Crystal; Space group; System; Theory; Remark; Highest phonon wavenumber at q = 0 (without LO–TO splitting) [cm⁻¹]; experiment
InBTeF4; F-43m; -; PET-MAD-S 1.6 (machine-learned potential); without LO-TO splitting; 1047; -
FeAsO4; Cmcm; -; PET-OMat-S (machine-learned potential); without LO-TO splitting; 845; -
ordered Sn0.1Ge0.1Si0.8; R3m, no. 160; -; GFN1-xTB (tight binding); without LO-TO splitting; 466; -
ZrBeSi; P63/mmc; +1.5% biaxial strain in the (10-10) plane; PBEsol; without LO-TO splitting; 672; -
ZrPtS4; P2/m, no. 10; with the lattice vectors of TiPtS4; PET-OMAD-S+D3(BJ) (machine-learned potential); without LO-TO splitting; 385; -
Hf2Zr3S10; -; sheet, +2.4% biaxial strain in its plane; PBE; without LO-TO splitting; 318; -
ZrSiTe; P4/nmm; -2% uniaxial strain along [110]; PET-OMAD-S+D3(BJ) (machine-learned potential); without LO-TO splitting; 339; -
GaBP2; P3m1, no. 156; uniaxially strained by +2% along [0001]; PBE; without LO-TO splitting; 670; -
Ca2InSbO6; P4/mmm; -; MACE-MPA-0+D3(BJ) (machine-learned potential); without LO-TO splitting; 789; -
B2 YAu; -; -; PBEsol; without LO-TO splitting; 105; -
CrNbN2; R-3m, no. 166; -; SevenNet-l3i5 (machine-learned potential); without LO-TO splitting; 598; -
C15 TaV2; Fd-3m; -; AM05; without LO-TO splitting; 376; -
marcasite-type FeP2; Pnnm; +1.5% biaxial strain in the (001) plane; PBEsol; without LO-TO splitting; 472; -
theta-TaN; P-6m2, no. 187; biaxial ε∥ = +1.5%, (0001) plane; SevenNet-0 (machine-learned potential); without LO-TO splitting; 512; -
ordered Sn0.25Si0.75; R3m, no. 160; -; GFN1-xTB (tight binding); without LO-TO splitting; 458; -
ordered In0.6Ga0.4N; R3m, no. 160; -; PET-OMAD-S (machine-learned potential); without LO-TO splitting; 674; -
4H-SiC; -; -; PET-MAD-S 1.6 (machine-learned potential); without LO-TO splitting; 907; SiC (3-layer polytype, F-43m): highest zone-centre phonon = 795 cm⁻¹ (Raman)
Ba2PbSnO6; P4/mmm, no. 123; -; MACE-MPA-0 (machine-learned potential); without LO-TO splitting; 608; -
Al2AsBi; P3m1; on the lattice of Al2AsSb; PET-OMat-S (machine-learned potential); without LO-TO splitting; 355; -
Al3PAsSb; Cm; -; SevenNet-0 (machine-learned potential); without LO-TO splitting; 377; -
InGa3Se4; P3m1; -1% biaxial strain in the (0001) plane; SevenNet-l3i5+D3(BJ) (machine-learned potential); without LO-TO splitting; 283; -
MoTa3Co8; P3m1, no. 156; -; EAM (force field); without LO-TO splitting; 408; -
TiSnS3Se; P3m1, no. 156; -; LDA; without LO-TO splitting; 368; -
SrPb3; Pm-3m, no. 221; -; SevenNet-0 (machine-learned potential); without LO-TO splitting; 82; -
InTe; P-6m2, no. 187; biaxial ε∥ = +0.75%, (0001) plane; PBE+D4; without LO-TO splitting; 200; -
Zr2GeO6; P-3m1, no. 164; -; rigid-ion Morse (force field); without LO-TO splitting; 756; -
ordered MoS0.5Se0.75Te0.75; P3m1, no. 156; -; PBE+D3(BJ); without LO-TO splitting; 416; -
InAuO; P4/mmm; -; LDA; without LO-TO splitting; 311; -
ThZr2O6; C2/m, no. 12; -; PBEsol; without LO-TO splitting; 711; -
Pb2TiHfO6; Amm2; -; PBEsol; without LO-TO splitting; 792; -
ordered CuCd0.5Zn0.5O2; Cm, no. 8; -; PET-OMat-S (machine-learned potential); without LO-TO splitting; 504; -
W2MoO9; Cmmm, no. 65; -; MACE-MPA-0 (machine-learned potential); without LO-TO splitting; 926; -